Simulation summary

Calculations on Mg2Au (space group Pnma) with r2SCAN, for the best-conducting or the mean polarisation yield an energy of the first plasmon for the polarisation of highest conductivity or averaged over polarisations of 8.56 eV.
Calculations on Rb2ZrPdAs2 (space group P-4m2) with r2SCAN+rVV10 yield a D_calc of 5.35 g/cm³, an energy above the convex hull of competing phases of -7 meV per atom and a cohesive energy (E_coh) of 3.85 eV per atom.
Calculations on KCd(CO3)F (space group P-6m2) with DFT (r2SCAN) (remark: without LO-TO splitting) yield a highest optical phonon frequency at Γ of 1469 cm^-1. In the lab, it shows a highest zone-centre phonon of 1432 cm⁻¹ (powder, FTIR absorption in KBr).
Calculations on Zr3HgN (space group Pm-3m) with phonons alone in PBEsol, at 300 K yield an electron mean free path at 300 K of 2.7 nm.